DFT results

Compound, Symmetry, Case, Method, Remark, Result, expt.
MoWC2, P-6m2, on the lattice of NbMoC2, HSEsol, -, incompressibility 345 GPa, "Mo0.5W0.5C (alloy, P-6m2): bulk modulus = 399.9 GPa (in situ high-pressure XRD)"
hexagonal VNi3, No. 194, at the lattice parameters of NbNi3, r²SCAN, -, average nearest-neighbour interatomic distance 2.546 angstrom; average distance from the V site to its 12 nearest neighbors 2.573 angstrom, -
rhombohedral ordered Cd0.75Hg0.25Te, No. 160, -, GGA-PBEsol, doubtful: the gap is so narrow that the bands may be crossed or inverted, computed minimum direct band gap 0.123 eV, "Cd0.75Hg0.25Te (alloy, F-43m): optical gap = 1.03 eV (film, electrodeposited, annealed at 300 C, optical absorption)"
orthorhombic cadmium aluminate (CdAl2O4), No. 74, +4.5% biaxial strain parallel to (001), HSE, -, longest Al bond length in the first coordination shell 2.136 angstrom; (001) out-of-plane strain -3.930 %, -